First-principles data

r²SCAN gives Mg1 Se1 Te5 Zn5 in P3m1, No. 156 a lattice parameter a of 4.310 Å and a cell length c of 21.07 Å.
GGA-PBEsol gives C3 Ga1 Nb4 in P63/mmc, No. 194 a C33 of 360.6 GPa, a C44 of 171.5 GPa and a Poisson's ratio (Voigt–Reuss–Hill average) of 0.233.
TASK predicts that a substitutional Li impurity at the Mg site (site 2 of 3) in ordered Mg0.625Zn0.375O in P2/m, No. 10 (1 out of 10) has a M_tot per cell of 0.940 Bohr magnetons and a largest local magnetic moment (spin contribution) of 0.097 Bohr magnetons.
revTPSS gives As substituting for Sn in HfPd9Sn2 in P4/mmm (1 in 4) (remark: doubtful: it includes the strain energy of another functional's geometry) a substitutional energy of 1.64 eV.
r²SCAN gives Ge1 Li2 Pb1 S3 Se1 in Cm, No. 8 a computed bandgap of 2.33 eV.
HSE predicts that Ni1 Si2 Ta2 (001) in C2/m, No. 12 (film thickness 8.0 Å) has a work function Φ of 4.07 eV.
GGA-PBEsol gives Ag5 Mg4 Zr1 in P4/mmm, No. 123 (remark: without LO-TO splitting) a highest-frequency Γ mode without LO–TO splitting of 236 cm-1.
HSE03 predicts that Ge3 Zr5 in P63/mcm, No. 193 has a density of states within about 0.4 eV of the Fermi energy of 0.422 states/eV per atom.
r²SCAN+D3(BJ) gives a substitutional Sb impurity at the Ta site in Pt3 S2 Se8 Ta2 in P-1, No. 2 (1 out of 4) a lattice parameter a of 3.686 Å, a b lattice parameter of 8.320 Å, a cell length c of 11.47 Å, an avg. dopant–NN distance (6 neighbors) of 2.726 Å and a change in average atomic volume of 4.430 %.
mBEEF predicts that K2PbSn2Se4 in C2/m (remark: doubtful) has a hole effective mass (harmonic mean over directions) of 0.384 mₑ.
GGA-PBEsol gives ZnSe in Cmc21 a bulk modulus of 65 GPa. As measured, ZnSe (zincblende, F-43m) has a bulk modulus of 62 GPa (ultrasonic).
PBEsol+SOC predicts that Cr1 Mn2 Si1 (110) in Fm-3m, No. 225 (film thickness 3.9 Å) (remark: doubtful) has a total magnetic moment per atom of 0.49 μB per atom.
DFT-LDA predicts that In8 Sr1 (100) in I4/mmm, No. 139 (film thickness 4.9 Å) has a computed bandgap of 0.00 eV.
GGA-PBEsol gives Cu1 P1 Sr1 in P-6m2, No. 187 a formation energy from the elements of -0.84 eV/atom.
GGA-PBEsol gives VMn2Al5 in I4/mmm a frequency of the lowest Γ-point optical mode (negative values denote imaginary frequencies) of 175.1 cm-1.
r²SCAN gives a neutral Ti-on-Ta antisite in Co3 Cu1 Ta1 Ti1 in R3m, No. 160 (24-atom supercell, elemental reference states) an E_f of -0.22 eV.
HSE predicts that Sb1 Sc1 Sr1 in P4/nmm, No. 129 has a density of states within about 0.4 eV of the Fermi energy of 0.600 states/eV per atom.
r²SCAN gives a substitutional Mn impurity at the Ru site in Ru1 Sn2 in I4/mcm, No. 140 (1 out of 8) a density of states within about 0.4 eV of the Fermi energy of 0.536 states/eV per atom, a spin polarization P close to the Fermi level of -10.00 %, a M_tot per cell of 4.61 Bohr magnetons and a largest local magnetic moment (spin contribution) of 3.989 Bohr magnetons.
MACE-MPA-0 (machine-learned potential) gives FeCoNi in P4/mmm a modulus of rigidity (Hill average) of 78.31 GPa, a Hill Young's modulus EH of 204.9 GPa, a C11 of 317.0 GPa, a C12 of 71.40 GPa, a C13 of 144.6 GPa and a C33 of 251.0 GPa. Measurements on FeCoNi (fcc, Fm-3m) find a shear modulus of 62.1 GPa and a Young's modulus of 162.3 GPa (tensile test).
MS2 predicts that Pb1 S2 (100) in Pnnm, No. 58 (film thickness 10.8 Å) (remark: doubtful: it includes the strain energy of another functional's geometry) has a surface energy σ of 0.39 J/m2.
GGA-PBEsol gives Li1 P1 Sr1 (11-20) in P-6m2, No. 187 (film thickness 4.2 Å) (remark: doubtful) a work function Φ of 2.12 eV.
r²SCAN gives Cu1 S2 Sb1 in C2/c, No. 15 (remark: doubtful: it relaxed to a cell whose proportions differ from the given one's by over 8%) a formation energy from the elements of -0.20 eV/atom. When Cu1 S2 Sb1 (Pnma) is measured, the formation enthalpy is -126.9 kJ/mol (powder, 298 K, EMF with a Cu+ solid electrolyte).
GGA-PBEsol predicts that a substitutional Ge impurity at the Al site in Al2 Rh1 Zr6 in P-62m, No. 189 (1 out of 6) has a density of states within about 0.4 eV of the Fermi energy of 0.983 states/eV per atom.
HSE03 predicts that As1 Rh1 Sc1 (10-10) in P-62m, No. 189 (film thickness 11.4 Å) has a work function Φ of 3.54 eV.
vdW-DF-cx predicts that Fe4 Pd2 Pt3 (100) in C2/m, No. 12 (film thickness 8.0 Å) has a total magnetic moment per atom of 1.60 μB per atom.
HSE predicts that the (10-10) surface of HfRhAs in P-62m (11.4 Å film) has a computed bandgap of 0.00 eV.
HSE gives F8 Ni2 Pt1 (110) in C2/m, No. 12 (film thickness 10.8 Å) (remark: not the ground state) a total magnetic moment per atom of 0.36 μB per atom.
MGGAC gives Mg14InBi in P4/mmm a density of states within about 0.4 eV of the Fermi energy of 0.375 states/eV per atom.
PET-MAD-S 1.6 (machine-learned potential) predicts that Ag3 Pd1 Sb4 Sr2 in P-4m2, No. 115 has a formation energy from the elements of -0.52 eV/atom.
r²SCAN+SOC predicts that Cu3 In4 Ni5 in P3m1, No. 156 has a density of states within about 0.4 eV of the Fermi energy of 0.537 states/eV per atom.
HSEsol gives Mg1 Se1 in I-43m, No. 217 a computed bandgap of 3.64 eV. In experiments on Mg1 Se1 (zincblende, F-43m), the band gap is 4.0 eV.
GGA-PBEsol predicts that Pb substituting for Cu in Cu2CrGaO4 in C2/m (1 in 8) (remark: doubtful) has a M_tot per cell of 0.001 Bohr magnetons and a largest local magnetic moment (spin contribution) of 2.404 Bohr magnetons.